## Cd3Te2S (space group Cmc21)
HSE06 with spin-orbit coupling where it matters, averaged at 300 K, over all directions results
average hole effective mass (HSE06): 0.92 m_0

## CsCl-type LiAg, spin-orbit: if heavy
r2SCAN results
ρph(300 K) along the best-conducting direction (r2SCAN, SOC-corrected where applicable): 7.66 μΩ cm
r2SCAN electrical resistivity anisotropy ratio (max/min, including any SOC correction): 1.00
r2SCAN Ziman electron-phonon resistivity at 77 K, SOC-corrected where applicable: 1.50 μΩ cm
d ln ρe-ph/dT at T = 300 K (r2SCAN, SOC-corrected where applicable): 0.362 % per K
τ_Drude(300 K): 10.7 fs
ħω_p (r²SCAN): 7.74 eV

## Nb6InSb (space group Pm-3)
r2SCAN results
cell volume per atom: 18.6 Å³/atom

## VRuRh6Ir (space group Fmm2)
r2SCAN results
mean interband contribution to Im ε between 800 and 2500 nm: 109.0
mean absorption cross section per unit volume of a small sphere in water at wavelengths from 700 to 1350 nm: 1.7 μm² per μm³
mean absorption cross section per unit volume of a small sphere in water at wavelengths from 400 to 700 nm: 6.3 μm² per μm³

## Sr2Te7O16 (space group C2)
HSE06 results
calculated Eg (direct): 4.26 eV
calculated E_gap with SO coupling: 3.97 eV
density: 5.11 g/cm^3
formation energy ΔEcp relative to the most competing phases: 55 meV/atom

## V2O5 (space group P4/n)
r²SCAN+U+rVV10 results
cell volume per atom: 12.1 Å³/atom
measured: V2O5 (Pmmn): volume 12.80 Å³/atom (292 K, diffraction)

## ThMg4As4 (space group R-3m)
r²SCAN+rVV10 results
E_form: -0.94 eV per atom

## Mg4Pt3H5 (space group I4mm)
r2SCAN results
calculated VBM–CBM gap: 0.00 eV

## K2CuHgSiAs3 (space group Pm)
r²SCAN with independent particles and HSE06's gap, where absorption reaches 1 per μm results
absorption onset (α = 1 μm⁻¹): 1.01 eV

## MgAl2SiO6 (space group R3)
HSE06 results
net magnetization: 0.00 μ_B/atom

## ScZr2TaO8 (space group P-1)
r2SCAN results
bulk modulus K: 227 GPa

## SnGeSi2 (space group I-42d)
r2SCAN results
electronic part of the relative permittivity at the r²SCAN level: 14.19

## LaInN2 (space group R-3m)
r2SCAN results
cell volume per atom: 15.4 Å³/atom

## DyTaN2Se (space group P3m1)
r2SCAN results
cell volume per atom: 15.6 Å³/atom

## Cs2PbSi (space group P-42c)
r2SCAN results
density: 4.58 g/cm^3
formation energy ΔEcp relative to the most competing phases: 13 meV/atom
crystal binding energy relative to isolated atoms: 2.49 eV per atom

## half-Heusler MnAuSn
r2SCAN results
maximum local moment m_max: 4.25 μ_B
magnetic polarization J: 0.77 T
magnitude of the spin polarisation of the Fermi-level density of states: 25 %
energy of the lowest non-ferromagnetic order relative to the ferromagnetic state: 114 meV per magnetic atom
measured: ordered moment 3.8 μB (for Mn), saturation moment per atom 1.267 μB (saturation magnetisation)

## ZrSn2O6 (space group Cmmm), temperature: 300
Boltzmann equation in r²SCAN results
orientation-averaged phonon thermal conductivity at 300 K from r²SCAN Boltzmann transport calculations: 24.37 W/mK
worst-direction phonon thermal conductivity kph at 300 K (Boltzmann transport, r2SCAN): 19.80 W/mK
lattice thermal conductivity anisotropy ratio κ_max/κ_min at 300 K (BTE, r2SCAN): 1.65
mean relative phonon linewidth at 300 K (BTE, r2SCAN): 1.10 %
relative coherence contribution to the lattice thermal conductivity at 300 K (BTE, r2SCAN): 3.00 %

## BeSiSe3 (space group Cc), pair: Be Si
a learned potential results
minimum MLIP antisite pair formation energy (cells relaxed with the MLIP, not with DFT): 0.81 eV
MLIP energy of the most stable alternative ordering relative to the crystal (smallest cells, or any cell if clearly below the crystal, relaxed with the MLIP but not DFT): -1 meV/atom

## Ta4C3S2 (space group P3m1)
r2SCAN results
calculated VBM–CBM gap: 0.00 eV

## Y3Ir5Cu (space group P-3m1)
r2SCAN results
density: 13.60 g/cm^3
formation energy ΔEcp relative to the most competing phases: -8 meV/atom
crystal binding energy relative to isolated atoms: 6.54 eV per atom
D(EF): 0.59 per eV per atom

## Cs2CdSn (space group P42/m)
HSE06 results
calculated Eg (direct): 1.07 eV

## Hf2CCl2 (space group P-3m1)
r²SCAN+D4 results
net magnetization: 0.00 μ_B/atom

## GeSbS (space group Pnna), temperature: 600, bands: hse06, carriers: electrons, doping: 19
AMSET without the carriers' screening of phonons (r²SCAN's bands fitted to HSE06's, with spin-orbit coupling) results
Seebeck coefficient calculated with AMSET at 600 K and an electron concentration of 10¹⁹ cm⁻³: -358 μV/K
peak n-type thermoelectric power factor S²σ at 600 K from AMSET: 5.9 μW/(cm K²)
n-type PF_max at 600 K (AMSET, best axis): 9.4 μW/(cm K²)
best-to-worst-axis S²σ ratio at 600 K from AMSET, at the electron concentration that maximizes the best-axis S²σ: 5.8
peak dimensionless figure of merit for electron carriers at 600 K with an assumed phonon thermal conductivity κph: 0.27

## CuHgTeI (space group Pmma)
r²SCAN with independent particles and HSE06's gap, at long wavelengths results
independent-particle birefringence Δn in the long-wavelength limit: 0.360
zero-frequency IPA refractive index n(0): 2.74

## Mn2Co4AlSn (space group R-3m), (11-23) surface plane
r2SCAN results
work function φ: 4.36 eV

## Sc2TlC (space group R-3m)
r2SCAN results
calculated VBM–CBM gap: 0.00 eV

## MgCr2O4 (space group Fd-3m), temperature: 300
r2SCAN results
four-phonon contribution to the total scattering rate of heat-carrying phonons at 300 K (BTE, r2SCAN): 4.8 %
phonon MFP at 50% of cumulative κL at 300 K from the Boltzmann transport equation with r2SCAN: 222.8 nm

## Cd3Sb2O8 (space group I41/a), temperature: 300
r2SCAN results
largest principal value of the r2SCAN BTE lattice thermal conductivity tensor at 300 K: 1.94 W/mK
lattice contribution to the thermal conductivity at 300 K (directional average, single isotope per element, r2SCAN + BTE): 1.76 W/mK
four-phonon contribution to the total scattering rate of heat-carrying phonons at 300 K (BTE, r2SCAN): 11.7 %
phonon MFP at 50% of cumulative κL at 300 K from the Boltzmann transport equation with r2SCAN: 32.4 nm
a-axis lattice thermal conductivity at 300 K (r2SCAN, phonon BTE): 1.67 W/mK
lattice thermal conductivity along the b axis at 300 K (BTE, r2SCAN): 1.67 W/mK

## CrN2 (space group P63/mmc)
r2SCAN results
E_form: -0.34 eV per atom

## LiZnInAsP (space group P3m1)
r2SCAN results
density: 4.83 g/cm^3
formation energy ΔEcp relative to the most competing phases: 59 meV/atom
crystal binding energy relative to isolated atoms: 2.83 eV per atom

## Cr4Ti5GeO18 (space group P1)
r²SCAN+U, with HSE06's ε∞ results
highest zone-centre vibrational frequency including the LO shift: 857 cm-1
birefringence Δn at zero frequency: 1.92

## Cu2O (space group C2/m)
r²SCAN+U results
elastic shear modulus: 7 GPa
Young's modulus: 20 GPa
measured: Cu2O (Pn-3m): Young's modulus 30.12 GPa; Cu2O (cuprite, Pn-3m): shear modulus 10.35 GPa